First-principles data

GGA-PBEsol predicts that tetragonal Ba2TiPbO6 (barium titanium lead oxide) (P4/mmm, #123) has a lattice constant a of 5.815 Å, a lattice constant c of 4.151 Å, a density of 7.402 g/cm³ and a mean distance to the nearest neighbour of 2.179 Å. GGA-PBE predicts that tetragonal Sr2FeCoO6 (strontium iron cobalt oxide) (P4/mmm, #123) has a density of states within about 0.2 eV of the Fermi level of 0.346 states/eV per atom, a spin polarisation near the Fermi level of -54.05 % and a largest spin moment on one atom of 2.708 μB. MACE-MPA-0 (machine-learned potential) gives rhombohedral ScGa2AlO6 (scandium gallium aluminum oxide) (R3, #146) (remark: without LO-TO splitting) a highest zone-center phonon of 656 cm⁻¹. GGA-PBE predicts that trigonal ordered GaAs0.5Sb0.5 (P3m1, #156) (+2% equibiaxial strain in (0001)) has a lattice constant a of 4.308 Å, a lattice constant c of 6.915 Å, a density of 5.022 g/cm³, a mean distance to the nearest neighbour of 2.569 Å, a shortest distance from Ga to its first shell of neighbours of 2.508 Å and a longest distance from Ga to its first shell of neighbours of 2.702 Å. rigid-ion Morse (force field) predicts that MgZnO2 (P-4m2) has a lowest optical phonon at the zone centre (negative if imaginary) of 198.2 cm⁻¹. GGA-PBEsol gives monoclinic RuCoSi2 (ruthenium cobalt silicide) (P2_1, #4) (-3% equibiaxial strain in (001)) a magnetic moment of 0.0 μB per atom. GGA-PBEsol gives rock-salt KCl a volume of 30 Å³ per atom. In experiments on it, the volume is 30.94 Å³/atom (diffraction). PET-OMat-S (machine-learned potential) predicts that alpha-NbPd3 (-1.6% equibiaxial strain in (100)) has an energy relative to the unstrained cell of 6.039 meV/atom and a mean in-plane stress, positive in tension of -3.862 GPa. GGA-PBE predicts that tetragonal SrTiO3 (strontium titanium oxide) (P4/mbm, #127) has a volume of 12 Å³ per atom. In experiments on SrTiO3 (Pm-3m), the volume is 11.85 Å³/atom (diffraction). GGA-PBEsol gives In2Ga4ScAlSe12 (P1) a volume of 24 Å³ per atom. LAK gives tetragonal Cr-Ga compound Cr2Ga (I4/mmm, #139) (constrained to the Cr2Al lattice) a density of states within about 0.2 eV of the Fermi level of 0.719 states/eV per atom and a mean Fermi velocity of 3.282 10⁵ m/s. LDA gives Sn2Ge3Si3 (P3m1) a volume of 23 Å³ per atom. r²SCAN predicts that a 2D slab of NbS2 (niobium sulfide) has a work function of 5.4 eV. r²SCAN gives trigonal B3AlIn2N6 (P31m, #157) a formation energy of -0.3 eV per atom. MACE-MPA-0 (machine-learned potential) predicts that orthorhombic ordered TaMoGe1.5Si2.5 (Amm2, #38) has a volume of 15 Å³ per atom. SCAN predicts that trigonal TiPt4Te6Se4 (P3m1, #156) (+2.4% equibiaxial strain in (0001)) (remark: doubtful) has a density of states within about 0.4 eV of the Fermi level of 0.333 states/eV per atom. SevenNet-l3i5 (machine-learned potential) gives rhombohedral YAlSe3 (yttrium aluminum selenide) (R-3c, #167) a formation energy of -1.2 eV per atom. r²SCAN gives tetragonal Li-Pt-Zn compound Li2PtZn (P4/mmm, #123) (remark: doubtful) a mean Fermi velocity of 5.116 10⁵ m/s. PET-OMat-S (machine-learned potential) gives TiNb3N2 (Imm2) (remark: without LO-TO splitting) a highest zone-center phonon of 602 cm⁻¹. MACE-MPA-0 (machine-learned potential) predicts that orthorhombic ordered W0.2Mo0.8 (Fmmm, #69) (+1% equibiaxial strain in (001)) has an energy relative to the unstrained cell of 4.460 meV/atom and a mean in-plane stress, positive in tension of 4.455 GPa. rigid-ion Morse (force field) gives pyrophanite (MnTiO3) (R-3, #148) a volume of 11 Å³ per atom. Measurements on MnTiO3 (R-3) find a volume of 10.89 Å³/atom (diffraction). SevenNet-0 (machine-learned potential) gives orthorhombic Pb3ZrSn2O9 (lead zirconium tin oxide) (Cmmm, #65) a lowest optical phonon at the zone centre (negative if imaginary) of -137.7 cm⁻¹. GGA-PBE predicts that rhombohedral FeNiSi2O6 (R-3, #148) has a volume of 11 Å³ per atom. GGA-PBEsol predicts that a 2D slab of ordered Sb2Se1.5Te1.5 (biaxially strained in plane by +1.5%) has an electron affinity of 5.1 eV. GGA-PBEsol gives trigonal ordered Sc0.5Ga0.25Al0.25N (P3m1, #156) (-0.8% equibiaxial strain in (0001)) a volume of 12 Å³ per atom. GGA-PBEsol gives rhombohedral LiAgTa2O6 (lithium silver tantalum oxide) (R3, #146) (-0.5% equibiaxial strain in (0001)) a lattice constant a of 5.317 Å, a lattice constant c of 13.91 Å, a density of 8.376 g/cm³, a mean distance to the nearest neighbour of 1.994 Å, a shortest distance from Ta to its first shell of neighbours of 1.937 Å and a longest distance from Ta to its first shell of neighbours of 2.050 Å. GGA-PBE predicts that monoclinic Y2InN3 (yttrium indium nitride) (C2/m, #12) has a density of 6.518 g/cm³, a mean distance to the nearest neighbour of 2.411 Å, a lattice constant a of 5.963 Å, a lattice constant b of 10.31 Å, a lattice constant c of 5.898 Å and a β of the conventional cell of 109.9 °. r²SCAN gives Cs2Ag2TiTe4 (P42/mcm) an electron effective mass of 0.87 electron masses. PBE0@PBE gives orthorhombic Ba2PbSb2 (barium lead antimonide) (Cmc2_1, #36) a calculated smallest direct gap of 1.331 eV. CHGNet 0.3.0 (machine-learned potential) predicts that orthorhombic ordered Mg0.5Hg0.5F2 (Cmmm, #65) (+0.8% equibiaxial strain in (100)) has a volume of 15 Å³ per atom. GGA-PBE gives Si3C (P-4m2) a lattice constant a of 3.439 Å, a lattice constant c of 5.028 Å, a density of 2.688 g/cm³ and a mean distance to the nearest neighbour of 2.068 Å. SevenNet-l3i5 (machine-learned potential) gives rhombohedral Co3NiSi4 (cobalt nickel silicide) (R3, #146) (at 8 GPa) a volume of 11 Å³ per atom.